With optB88-vdW, we obtain for a Sc-for-Ta substitution in ZrTa2C3 [P-3m1] (1 in every 8 substituted) a density of states within about 0.4 eV of the Fermi energy of 0.262 states/eV per atom.

With PBEsol, we obtain for the (101) face of φ-AgIn2 (d_slab = 4.3 Å) a ⟨dNN⟩ of 2.835 Å, a distance between the top and bottom atomic planes of the slab of 3.080 Å and a smallest interatomic separation of 2.822 Å.

With PBEsol, we obtain for the (100) face of NbP2 (niobium diphosphide) [C2/m] (d_slab = 11.6 Å) a γ_surf of 2.44 J m⁻².

With PBEsol, we obtain for Zn substituting for Cu (9-fold site) in Cu2Sb [P4/nmm] (1 in 16) a density of states within about 0.4 eV of the Fermi energy of 0.291 states/eV per atom.

Experiment gives Ge (Fd-3m) a shear modulus of 54.5 GPa (isotropic aggregate from single-crystal elastic constants), a Young's modulus of 133 GPa (single crystal, 298 K, whisker, along its axis), a C11 of 124 GPa (diamond, 298 K, ultrasound), a C12 of 47.9 GPa (diamond, single crystal), a C44 of 67.1 GPa (at room temperature, by ultrasonic waves, on a single crystal) and a Poisson's ratio of 0.27 (298 K). Calculations on alpha-germanium with r2SCAN yield a modulus of rigidity (Hill average) of 55.01 GPa, a modulus of elasticity (Hill average) of 131.2 GPa, an elastic constant C11 of 125.7 GPa, an elastic constant C12 of 43.95 GPa, an elastic constant C44 of 67.12 GPa and a VRH Poisson's ratio of 0.193.

With PBEsol, we obtain for the (11-20) face of MgZnO2 [P3m1] (d_slab = 6.5 Å) an IP of 5.81 eV.

Calculations on the (110) face of CuAu-type LiBi (d_slab = 9.4 Å) with r2SCAN (remark: doubtful: it includes the strain energy of another functional's geometry) yield a γ_surf of 0.43 J m⁻².

Calculations on the (10-10) face of Pd5Ni [P-3m1] (d_slab = 9.6 Å) with PBE yield a magnetic moment per atom of 0.41 Bohr magnetons per atom.

Calculations on the (010) surface of Ta2NbC3 [Immm] (6.7 Å film) with PBE yield a work function φ of 3.65 eV.

With r2SCAN, we obtain for WMoO6 [P4/n] a cell length a of 5.195 Å and a lattice parameter c of 8.049 Å.

With PBEsol, we obtain for In2AlGaO6 [Cm] an excess enthalpy over a mechanical mixture of Cm InGaO3 and Cm InAlO3 of -6.857 meV atom⁻¹.

Calculations on the (110) face of D03 Mg3La (d_slab = 10.5 Å) with PBEsol yield a density of states within about 0.2 eV of the Fermi energy of 0.726 states/eV per atom.